InAl3P2As2 (Pmm2), -1.6% uniaxial strain along [100] by GGA-PBE -> theoretical minimum direct energy gap 1.250 eV
AlPb₂ (I4/mmm, tetragonal) by WC -> mean density of states in a window of roughly ±0.2 eV centred on E_F 0.631 states/eV per atom
open-framework Si (Si24) (Cmcm), -3% biaxial strain in the (100) plane by r2SCAN+rVV10 -> theoretical E_gap 0.44 eV [expt.: unstrained Si (orthorhombic o-Si24 (CAS zeolite type), Cmcm): band gap 1.3 eV (quasidirect, approximate)]
NbWSi₂ (Pmc2₁, orthorhombic) by MACE-MPA-0 (machine-learned potential) -> E_form -0.24 eV atom⁻¹
cesium strontium fluoride (CsSrF₃) (Pm-3m, cubic) by GGA-PBE -> theoretical E_gap 6.47 eV
AlTiSb₂ (P-4m2, tetragonal) by TPSS (remark: doubtful: it includes the strain energy of another functional's geometry) -> E_form 0.13 eV atom⁻¹
SnZnAg₆ (Pmm2, orthorhombic), under biaxial strain of -1.2% in the (100) plane by GGA-PBEsol (remark: doubtful) -> ΔE vs. the undeformed cell 2.660 meV per atom
ZrTa2Si6 (C222), -0.8% biaxial strain in the (010) plane by r²SCAN -> mean density of states in a window of roughly ±0.2 eV centred on E_F 0.205 states/eV per atom, ΔE vs. the undeformed cell 2.829 meV per atom, mean in-plane stress σ_∥ (positive = tensile) -3.806 GPa
ordered Hg₀.₅Zn₀.₅S (P3m1, trigonal), under biaxial strain of -1% in the (0001) plane by LDA -> ΔE vs. the undeformed cell 1.632 meV per atom, mean in-plane stress σ_∥ (positive = tensile) -1.126 GPa
epsilon-molybdenum trioxide, uniaxial strain ε = -0.8% along [010] by rVV10 -> V/N 12.9 Å³/atom [expt.: unstrained MoO3 (Pnma): volume 12.69 Å³/atom (diffraction)]
V₃HfO₈ (Pm, monoclinic) by SevenNet-l3i5 (machine-learned potential) -> Voigt–Reuss–Hill shear modulus 21.03 GPa, VRH-averaged elastic modulus E 55.01 GPa
AlZnScC₂ (P-4m2, tetragonal), external pressure of 4.5 GPa by PBE0 -> theoretical E_gap 2.14 eV
cubic lutetium dihydride, under biaxial strain of +1.5% in the (110) plane by PET-OMAD-S (machine-learned potential) -> lowest zone-center optical phonon frequency (negative if imaginary) 1018 1/cm
2H-SnS2 (P-3m1), -2.4% biaxial strain in the (0001) plane, other dimensions held by LDA -> theoretical minimum direct energy gap 1.789 eV [expt.: unstrained SnS2 (CdI2 type (C6), P-3m1): smallest direct gap 2.88 eV (direct transition, optical absorption)]
NiCoSe₂ (P-3m1, trigonal), +2% biaxial strain parallel to (0001), zero out-of-plane strain by r²SCAN -> mean density of states in a window of roughly ±0.2 eV centred on E_F 0.816 states/eV per atom, average v_F 3.305 10⁵ m/s
tungsten mononitride (WN) (P6₃mc, hexagonal), under biaxial strain of -3.6% in the (0001) plane by SCAN -> mean density of states in a window of roughly ±0.2 eV centred on E_F 0.542 states/eV per atom, average v_F 4.846 10⁵ m/s, ΔE vs. the undeformed cell 53.69 meV per atom, mean in-plane stress σ_∥ (positive = tensile) -21.44 GPa